Calculated properties

trigonal InGaPAs (P3m1, #156), +3.6% shear strain between [1-100] and [11-20]
functional: PET-OMAD-S (machine-learned potential)
E_strain: 2.783 meV/atom
shear stress τ: 1.023 GPa

InAlPSb (P3m1)
functional: PET-OMat-S (machine-learned potential)
polycrystalline shear modulus in the Voigt-Reuss-Hill approximation: 27.32 GPa
Young's modulus (Voigt–Reuss–Hill average): 69.72 GPa
elastic modulus C11: 90.78 GPa
elastic modulus C12: 36.53 GPa
elastic modulus C13: 25.25 GPa
elastic modulus C33: 111.9 GPa

WMoS4 (Pmma), at 1 GPa
functional: PBE+D3(BJ)
unit cell dimension a: 11.96 angstrom
lattice parameter b: 3.144 angstrom
c lattice constant: 5.446 angstrom
mass per unit volume: 6.618 g/cc
average nearest-neighbor distance ⟨dNN⟩: 2.399 angstrom
shortest S–neighbor distance in the first coordination shell: 2.396 angstrom

tetragonal Pb2TiSnO6 (P4/mmm, #123), at 5 GPa
functional: PBEsol
direction-averaged hole mass mh (harmonic mean): 0.449 m_e

rhombohedral GeTa3C3Sn (R3m, #160)
functional: PBE
remark: doubtful: it includes the strain energy of another functional's geometry
ΔHf: 0.4 eV per atom

monoclinic ZrSiN2O (Cc, #9)
functional: PBEsol
atomic volume: 15 Å³ per atom

trigonal LiCaAlF6 (lithium calcium aluminum fluoride) (P312, #149)
functional: HSE06@PBE
calculated Eg: 10.1 eV
experimental value: LiCaAlF6 (Li2ZrF6 type, P-31c): band gap = 12.65 eV

cubic K2TaSbO6 (Fm-3m, #225)
functional: SevenNet-l3i5 (machine-learned potential)
polycrystalline shear modulus in the Voigt-Reuss-Hill approximation: 112.1 GPa
Young's modulus (Voigt–Reuss–Hill average): 277.6 GPa
polycrystalline Poisson's ratio ν (Hill average): 0.238
longitudinal acoustic velocity (polycrystalline average): 7.309 km s⁻¹
speed of sound (shear waves, polycrystal): 4.286 km s⁻¹
θD from elastic constants: 602.0 K

YSc2N3 (Cmcm), -2.25% uniaxial strain along [010], other dimensions held
functional: PBE
min. optical phonon freq. at Γ (imag. as negative): -99.63 1/cm

hexagonal Ni6GaSi2 (P-62m, #189)
functional: PET-OMat-S (machine-learned potential)
min. optical phonon freq. at Γ (imag. as negative): 123.7 1/cm

rhombohedral LiBiTiSnO6 (R3, #146), +2.25% uniaxial strain along [11-20]
functional: PET-OMat-S (machine-learned potential)
E_strain: 0.043 meV/atom
σ (uniaxial, tension positive): 0.235 GPa

Mn2Fe2V2O9 (P-3c1)
functional: r2SCAN
magnetization M: 0.0 Bohr magnetons per atom

Hf3ZrO8 (P-4m2), -3% biaxial strain in the (001) plane, other dimensions held
functional: PBE
average nearest-neighbor distance ⟨dNN⟩: 2.053 angstrom
longest O bond length in the first coordination shell: 2.054 angstrom

orthorhombic GaAl4Sb5 (Imm2, #44), +1.5% biaxial strain in the (100) plane
functional: HSE06@PBE
remark: doubtful: the k-mesh, or the interpolation on it, may be too coarse
calculated Eg: 1.4 eV
experimental value: Al0.8Ga0.2Sb (alloy, F-43m): band gap = 1.49 eV (300 K, cast ingot, p-type 8.6e17 to 2.8e18 cm-3, optical)

SnPt2S2Te3Se, sheet, +1.2% uniaxial strain along a shortest lattice vector
functional: r2SCAN+rVV10
remark: doubtful
electron affinity: 4.2 eV

L21 CrCo2Al, +1.5% biaxial strain in the (111) plane
functional: r2SCAN
magnetization M: 0.7 Bohr magnetons per atom
experimental value: unstrained CrCo2Al (L2_1, Fm-3m): saturation moment per atom = 0.375 μB (polycrystal, annealed 1200 K, 24 h)

cubic potassium hexachlorostannate
functional: PBEsol
atomic volume: 27 Å³ per atom
experimental value: volume = 27.45 Å³/atom (diffraction)

cubic VPtSi (F-43m, #216), on the lattice of VCoSi
functional: PBEsol
remark: doubtful
spin polarisation in the vicinity of the Fermi level: 22.86 %

hexagonal diplatinum silicide, -1.2% biaxial strain in the (0001) plane
functional: MACE-MPA-0 (machine-learned potential)
atomic volume: 15 Å³ per atom
experimental value: unstrained Pt2Si (I4/mmm): volume = 15.49 Å³/atom (diffraction)

cubic Ir3Pd (Pm-3m, #221), on the lattice of Ni3Pd
functional: PBEsol
DOS near EF (about ±0.2 eV): 1.108 states/eV per atom
polycrystalline shear modulus in the Voigt-Reuss-Hill approximation: 332.4 GPa
Young's modulus (Voigt–Reuss–Hill average): 881.8 GPa
elastic modulus C11: 1149 GPa
elastic modulus C12: 694.8 GPa
elastic modulus C44: 429.0 GPa

FeNiSiO4 (Pnma)
functional: PBE+U
calculated Eg sampled on the k-grid (possibly larger than the full-zone gap, set to 0 when less than 0.1 eV): 3.01 eV

VBr3, sheet, +0.5% biaxial strain in its plane
functional: LAK
IP: 6.3 eV

cubic Sr2ZrSnO6 (Fm-3m, #225)
functional: r2SCAN
unit cell dimension a: 8.214 angstrom
mass per unit volume: 5.767 g/cc
average nearest-neighbor distance ⟨dNN⟩: 2.215 angstrom

FeSi-type OsSi (P213)
functional: HSE06@PBE
calculated lowest direct band-gap energy E_dir: 1.110 eV
experimental value: band gap = 0.34 eV (cubic FeSi type, 300 K)

tetragonal BaCaHf2O6 (P4/mmm, #123)
functional: PET-OMAD-S (machine-learned potential)
atomic volume: 14 Å³ per atom

zinc-blende BeS (F-43m), -1.5% uniaxial strain along [001]
functional: r2SCAN
mass per unit volume: 2.373 g/cc
average nearest-neighbor distance ⟨dNN⟩: 2.106 angstrom
shortest Be–neighbor distance in the first coordination shell: 2.106 angstrom
longest Be bond length in the first coordination shell: 2.106 angstrom
avg. transverse strain εT: 0.437 %
experimental value: unstrained BeS (cubic, F-43m): density = 2.36 g/cm³ (298 K)

WVCN (I-4m2)
functional: PBEsol
ΔHf: -0.4 eV per atom

monoclinic CrZnSSe (Cm, #8)
functional: MACE-MPA-0 (machine-learned potential)
remark: not the ground state; doubtful
polycrystalline shear modulus in the Voigt-Reuss-Hill approximation: 18.78 GPa
Young's modulus (Voigt–Reuss–Hill average): 50.46 GPa
maximum zone-centre vibrational frequency of the computational cell: 256.6 1/cm
polycrystalline Poisson's ratio ν (Hill average): 0.343
longitudinal acoustic velocity (polycrystalline average): 4.328 km s⁻¹
speed of sound (shear waves, polycrystal): 2.115 km s⁻¹

monoclinic La2TaNbO8 (P2, #3), -0.5% uniaxial strain along [001]
functional: PBEsol
unit cell dimension a: 5.298 angstrom
lattice parameter b: 5.676 angstrom
c lattice constant: 5.429 angstrom
mass per unit volume: 6.961 g/cc
average nearest-neighbor distance ⟨dNN⟩: 2.000 angstrom
shortest Nb–neighbor distance in the first coordination shell: 1.856 angstrom

Mg3Zr2O7 (I4/mmm)
functional: PBE
direction-averaged hole mass mh (harmonic mean): 1.942 m_e

calcium-ferrite-type CaCo2O4, +1% uniaxial strain along [100], other dimensions held
functional: r2SCAN
average nearest-neighbor distance ⟨dNN⟩: 1.974 angstrom
shortest Ca–neighbor distance in the first coordination shell: 2.330 angstrom
longest Ca bond length in the first coordination shell: 2.454 angstrom

monoclinic Pb2P2S7 (C2, #5), -1% uniaxial strain along [001]
functional: PBEsol
unit cell dimension a: 11.82 angstrom
lattice parameter b: 6.158 angstrom
c lattice constant: 7.525 angstrom
mass per unit volume: 4.427 g/cc
average nearest-neighbor distance ⟨dNN⟩: 2.187 angstrom
shortest P–neighbor distance in the first coordination shell: 1.997 angstrom